Simulation summary

Calculations on nickel metasilicate (space group No. 148) (in the NiGeO3 lattice) with r2SCAN+rVV10 yield a magnetic moment per atom of 0.40 μB per atom.

Calculations on Cs2MoOF5 (space group I4mm) (-3.6% biaxial strain in the (001) plane) with mBJ yield a magnetic moment per atom of 0.11 μB per atom.

With HLE17, we obtain for Y3Co2Ga (space group P4/mmm) (-1.5% biaxial strain in the (001) plane) (remark: doubtful) a magnetic moment per atom of 0.16 μB per atom.

Calculations on Fe3In (space group No. 221) with r2SCAN+SOC yield a magnetic moment per atom of 1.93 μB per atom.

Calculations on Ti2Mn3Fe (space group R-3m) with DFT-r2SCAN (remark: doubtful) yield a magnetic moment per atom of 0.90 μB per atom.

Calculations on FeMn4Ge3 (space group No. 123) with DFT-PBEsol yield a magnetic moment per atom of 0.91 μB per atom. As measured, Mn0.8Fe0.2Ge0.6 (alloy, P63/mcm) has a saturation moment per atom of 1.469 μB (saturation moment per metal atom).

With DFT-HSE06, we obtain for PtCo4Pd (space group P2/m) a magnetic moment per atom of 1.56 μB per atom.

With MN15-L, we obtain for BaIrSiO6 (space group No. 149) a magnetic moment per atom of 0.33 μB per atom.